Calculated properties

uranium monoxide (Fm-3m) by PBE → volume 14 Å³/atom [lab value: volume 14.89 Å³/atom (diffraction)]
B2 cobalt aluminide by BEEF-vdW → volume 12 Å³/atom
alpha-MoO3 (Pnma) by vdW-DF3-opt2 (remark: without LO-TO splitting) → maximum zone-center phonon frequency (no LO-TO splitting) 1018 cm^-1 [lab value: highest zone-centre phonon 1004 cm⁻¹ (298 K, b_u Mo-O stretch, infrared)]
K2AgVS4 (Fddd) by optB88-vdW → calculated band-gap energy 1.3 eV
indium vanadate-III by PBE+D3 → orientation-averaged shear modulus G 41.3 GPa, Young's modulus of a randomly oriented polycrystal 106 GPa, ν (polycrystalline) 0.278, elastic stiffness c11 197 GPa, elastic stiffness c12 61.9 GPa, elastic stiffness c13 69.8 GPa
L21-Ni2TiAl by PBE0 → volume 12 Å³/atom
Tl2TeI6 (P21/c), on the r2SCAN+rVV10 structure by LC-ωPBE → calculated band-gap energy 6.0 eV [lab value: optical gap 1.47 eV (optical)]
marcasite-type osmium diantimonide, geometry: r2SCAN by G₀W₀@r2SCAN → calculated band-gap energy 0.9 eV [lab value: band gap 0.2 eV]